Simulation summary

When Mg3LaZr2 (space group P4/mmm) is calculated with DFT (r2SCAN), the lattice constant a is 3.251 Å, the lattice constant c is 13.93 Å, the density is 4.448 g/cm³ and the mean distance to the nearest neighbour is 3.161 Å. When Fe3Pt2Ni (space group C2/m) (P = 9 GPa) is calculated with hybrid DFT (HSE06), the net magnetic moment is 1.85 μB/atom. We ran DFT (r2SCAN) on cubic TaC (-1.2% equibiaxial strain in (111)) and found that its density of states within about 0.2 eV of the Fermi level is 0.290 states/eV per atom, its mean Fermi velocity is 10.25 10⁵ m/s, its energy relative to the unstrained cell is 6.890 meV/atom and its mean in-plane stress, positive in tension is -8.447 GPa. We ran DFT (PBEsol) on Ni2CoGe (space group F-43m) and found that its volume is 11.0 Å³/atom. When an isolated sheet of GeBiSbTe4 is calculated with DFT (r2SCAN), the calculated band gap is 0.95 eV. When Sc4YN5 (space group I4/m) is calculated with MACE-MPA-0 (machine-learned potential) (remark: without LO-TO splitting), the highest zone-center phonon frequency is 561 cm-1. When Cd3Be2STe4 (space group Cm) (applied [010]–[100] shear of +3%) is calculated with HISS, the mean electron effective mass is 0.18 m_e. We ran optB86b-vdW on Cs2ScI5 (space group P4/mmm) (-0.75% axial strain in the [001] direction) (remark: doubtful) and found that its hole mass (harmonic mean over directions) is 0.957 m_e. When Sc4GaN5 (space group I-4m2) is calculated with PET-OMAD-S+D3(BJ) (machine-learned potential), the lowest optical phonon at the zone centre (negative if imaginary) is 96.85 cm⁻¹. We ran DFT-LDA on calcite-type InBO3 (space group R-3c) (+1% axial strain in the [1-100] direction) (remark: doubtful) and found that its hole mass (harmonic mean over directions) is 1.460 m_e. When Ru3Ni3Ge2Si2 (space group Cm) (+1% equibiaxial strain in (010)) is calculated with DFT-LDA, the density of states within about 0.2 eV of the Fermi level is 0.728 states/eV per atom. When FeGa2Al6 (space group P-62m) is calculated with HSE12s (remark: doubtful: it relaxed to a cell whose proportions differ from the given one's by over 8%), the calculated band gap is 0.00 eV. When IrPt5 (space group C2/m) (P = 16 GPa) is calculated with MACE-MPA-0 (machine-learned potential), the shear modulus (Hill average) is 100.8 GPa, the Young's modulus (Hill average) is 276.1 GPa, the Poisson's ratio (Hill average) is 0.369, the longitudinal speed of sound in a polycrystal is 4.696 km/s, the transverse speed of sound in a polycrystal is 2.138 km/s and the elastic Debye temperature is 293.2 K. When Ir3Ag2Cu2 (space group I4mm) is calculated with DFT (r2SCAN), the density of states within about 0.2 eV of the Fermi level is 0.664 states/eV per atom. We ran DFT (PBEsol) on ordered Zr0.5Ti0.5PtSi (space group R3m) and found that its bulk modulus is 173 GPa. We ran vdW-DF-C09 on Mg2CdGeS4 (space group Cm) (+1% equibiaxial strain in (001)) and found that its density of states within about 0.2 eV of the Fermi level is 0.016 states/eV per atom. When Cs2AuSb (space group Cmcm) is calculated with PBEsol+D3(BJ) (remark: doubtful: it includes the strain energy of another functional's geometry), the formation energy is -0.45 eV/atom. We ran PET-OMat-S (machine-learned potential) on ordered WMn2Ge0.5Si0.5 (space group P4/mmm) and found that its volume is 12.6 Å³/atom. We ran DFT (r2SCAN) on Al5InN6 (space group P2/m) and found that its density is 5.127 g/cm³, its mean distance to the nearest neighbour is 2.032 Å, its lattice constant a is 5.105 Å, its lattice constant b is 2.934 Å, its lattice constant c is 7.218 Å and its β of the conventional cell is 90.03 °. When ScIn2Te4 (space group Imma) is calculated with DFT (PBEsol), the density of states within about 0.4 eV of the Fermi level is 0.402 states/eV per atom. When ordered CuGa0.5Al0.5S2 (space group I-4) is calculated with SevenNet-0+D3(BJ) (machine-learned potential), the volume is 18.2 Å³/atom. When HfCr3C2N2 (space group R-3m) is calculated with DFT (PBEsol) (remark: not the ground state), the formation energy is -0.38 eV/atom. We ran DFT (r2SCAN) on TaO2 (space group I41/a) and found that its calculated band gap is 0.69 eV. In experiments on TaO2 (P42/mnm), the band gap is 0.3 eV (film, spectroscopic ellipsometry). We ran PET-MAD-S 1.6 (machine-learned potential) on SrPd2In (space group Pmma) (+1% biaxial strain in the (001) plane) and found that its energy relative to the unstrained cell is 1.538 meV/atom and its mean in-plane stress, positive in tension is 1.061 GPa.